Calculated properties

HSEsol run on delafossite CuGaO2 (R-3m) finished: computed E_gap = 2.4 eV; vs measured: band gap 2.55 eV (powder, optical absorption)
vdW-DF2 run on half-Heusler NiTiGe finished: computed E_gap = 0.6 eV